DFT results

[CAM-B3LYP] AgZnCdTlS4 [Aem2, No. 39] (remark: doubtful: it includes the strain energy of another functional's geometry): energy relative to the I-4 ordering = 4.351 meV/atom
[r²SCAN] Ge2TeS3 [C2, No. 5], ε_[010] = -1%, uniaxial: average electron effective mass = 0.69 m₀
[PET-OMat-S (machine-learned potential)] Ti3RuZn2 [I4/mmm], I4/mmm order with 67% unlike pairs: average volume per atom = 15.3 A^3/atom
[rVV10] C6H9N3Se2 [P21, No. 4] (remark: doubtful): average electron effective mass = 1.64 m₀
[GGA-PBEsol] SrOsF6 [R-3, No. 148]: calculated density = 6.289 g/cm3, mean nearest-neighbour (NN) spacing = 2.037 Å, unit cell dimension a = 7.151 Å, cell parameter along the c axis = 7.009 Å, average of the 12 shortest interatomic distances from the Sr site = 2.704 Å
[MACE-MPA-0 (machine-learned potential)] copper(I) tetracyanoborate [P-43m, No. 215]: average volume per atom = 15.4 A^3/atom
[HSE12s+SOC] CaLi [Pm-3m, No. 221]: single-crystal elastic constant C44 = 11.20 GPa, ν (Hill average) = 0.274, polycrystalline longitudinal sound velocity = 4.814 km s⁻¹, speed of sound (shear waves, polycrystal) = 2.688 km s⁻¹, elastic Debye temperature θ_D = 278.4 K
[PET-MAD-S 1.6 (machine-learned potential)] La2IrIn8 [P4/mmm, No. 123], ε_[110] = +2%, uniaxial: average volume per atom = 25.2 A^3/atom; vs experiment: unstrained La2IrIn8 (P4/mmm): volume = 24.79 Å³/atom (293 K, diffraction)